Calculated properties

## AgGe$_2$InO$_6$ (#146)
DFT (r2SCAN) results
volume: 10.5 Å³ per atom

## Hf2ZrS3Te3 (P3m1)
v2-sregTM results
density of states within about 0.2 eV of the Fermi level: 0.260 states/eV per atom

## Mg$_2$O$_8$V$_3$ (#186), at the lattice parameters of Mg$_2$Mo$_3$O$_8$
DFT (r2SCAN) results
remark: doubtful: the cells may differ in a second way, such as a distortion that only some of them made, so their differences needn't come from the stated change; without LO-TO splitting
top optical phonon: 723 cm⁻¹

## MoCo2 (Fd-3m)
EAM (force field) results
bulk modulus: 176 GPa

## stannite Cu$_2$HgSiTe$_4$ (#121), -0.8% uniaxial strain parallel to [100]
DFT (PBEsol) results
remark: without LO-TO splitting
top optical phonon: 349 cm⁻¹

## AgLaSe$_4$Sr$_2$ (#10), at the lattice parameters of NaSr$_2$LaSe$_4$
DFT-LDA results
calculated smallest direct gap: 1.294 eV

## Li2O (Fm-3m)
DFT-LDA results
static permittivity: 6.9
measured: static permittivity = 8.8 (polycrystal, 298 K)

## rhombohedral LaAlO3 (R-3c)
MACE-MPA-0 (machine-learned potential) results
volume: 11.2 Å³ per atom
measured: volume = 10.85 Å³/atom (diffraction)

## Co$_2$Sc$_3$Sn (#123)
DFT (PBEsol) results
volume: 17.0 Å³ per atom

## As$_2$Cs$_4$Zn (#166)
hybrid DFT (HSE06) results
calculated band gap: 1.24 eV

## W3VCN (Imm2), +3% biaxial strain in the (010) plane
r2SCAN-L results
density of states within about 0.2 eV of the Fermi level: 0.430 states/eV per atom

## MgNZr$_3$ (#47), under biaxial strain of -3.6% in the (100) plane, other dimensions fixed
PET-OMAD-S (machine-learned potential) results
energy relative to the unstrained cell: 38.41 meV/atom
mean in-plane stress, positive in tension: -10.16 GPa

## BaO$_6$SrTeZn (#216)
DFT (PBEsol) results
shear modulus (Hill average): 67.36 GPa
Young's modulus (Hill average): 173.5 GPa
elastic constant C11: 201.6 GPa
elastic constant C12: 103.6 GPa
elastic constant C44: 83.40 GPa

## B$_2$C$_2$Mg (#58)
PET-MAD-S 1.6 (machine-learned potential) results
mean lattice thermal conductivity at 300 K: 44.28 W/(m K)
mean lattice thermal conductivity at 300 K with a single isotope of each element: 50.80 W/(m K)

## As$_2$K$_3$Na$_2$Rb (#156), -3% uniaxial strain parallel to [11-20]
PET-OMat-S (machine-learned potential) results
volume: 34.3 Å³ per atom

## NbTaV (#74)
r2SCAN+D3(BJ)-ATM results
volume: 16.8 Å³ per atom